DFT results

DFT (PBE) run on InSe (indium(II) selenide), nanosheet finished: EA = 4.50 eV
DFT (PBE) run on CoIrCuTa (#47) finished: Fermi-surface average of vF = 4.312 10⁵ m/s
DFT (PBEsol) run on InAgI₂ (#140), +1% biaxial strain parallel to (110) finished: average volume per atom = 31.6 Å^3/atom
GW (G₀W₀@PBEsol) run on cubic perovskite barium titanium oxide finished: calculated VBM–CBM gap = 3.15 eV; vs experiment: band gap = 3.41 eV (thermal gap from high-temperature equilibrium conductivity (above 600 C), conductivity minimum vs PO2)
HSE03 run on MgSiN₂ (magnesium silicon nitride) (#156) finished: calculated VBM–CBM gap = 2.71 eV; vs experiment: MgSiN2 (wurtzite-type superstructure, orthorhombic, Pna21): band gap = 5.6 eV (powder, X-ray absorption and emission spectroscopy)
DFT (PBEsol) run on Co₃Mn (#166), -0.5% biaxial strain parallel to (0001) finished: average volume per atom = 10.9 Å^3/atom
revPBE run on MgLi (#123), same cell size and shape as LiBi finished: near-Fermi-level density of states (DOS, window half-width ≈ 0.2 eV) = 0.448 states/eV per atom, Drude plasma energy ħω_p averaged over directions = 6.732 eV, in-plane Drude plasma frequency = 6.858 eV, Drude plasma frequency for light polarized along c = 6.471 eV, (ρλ)_avg over directions = 10.91 10⁻¹⁶ Ω m², in-plane ρλ product = 10.52 10⁻¹⁶ Ω m²
PET-MAD-S 1.6 (machine-learned potential) run on ordered Ga₀.₂₅Al₀.₇₅N (#8), Cm-ordered, unlike-pair fraction 46% finished: ΔEf = -1.41 eV/atom
DFT (PBEsol) run on periclase (magnesia), (111) in-plane biaxial strain of +4.5%, no out-of-plane cell relaxation finished: mean nearest-neighbour (NN) spacing = 2.168 angstrom, shortest O nearest-neighbour distance = 2.168 angstrom, maximum distance from O to its first-shell neighbors = 2.168 angstrom
mBJ run on Hg₃MgS₂Se₂ (#8) finished: calculated VBM–CBM gap = 0.99 eV
DFT (PBEsol) run on Li₃PO₄ (trilithium phosphate) (#62), -1% biaxial strain parallel to (001) finished: average volume per atom = 9.7 Å^3/atom; vs experiment: unstrained Li3PO4 (Pnma): volume = 9.89 Å³/atom (diffraction)
r²SCAN+rVV10 run on LaTaO₄ (lanthanum orthotantalate) (#13), +0.5% uniaxial strain parallel to [001] finished: average volume per atom = 13.7 Å^3/atom; vs experiment: unstrained LaTaO4 (Cmc21): volume = 13.70 Å³/atom (diffraction)
DFT (PBEsol) run on AgLi₃ (#225) finished: bulk modulus = 28 GPa
DFT (PBE) run on Ni₂CoPtSi₄ (#6) finished: volumetric mass density = 7.779 g/cm3, mean nearest-neighbour (NN) spacing = 2.313 angstrom, lattice constant a = 5.243 angstrom, lattice parameter b = 3.378 angstrom, c-axis lattice parameter = 5.832 angstrom, conventional unit-cell parameter β = 90.13 degrees
DFT (PBE) run on antiperovskite AlGd₃C, -0.5% biaxial strain parallel to (001) finished: volumetric mass density = 7.098 g/cm3, mean nearest-neighbour (NN) spacing = 2.664 angstrom, shortest C nearest-neighbour distance = 2.457 angstrom, maximum distance from C to its first-shell neighbors = 2.475 angstrom, out-of-plane strain normal to (001) = 0.237 %
MACE-MPA-0 (machine-learned potential) run on VFeBa₂O₆ (#25), -2.4% uniaxial strain parallel to [100] finished: average volume per atom = 13.4 Å^3/atom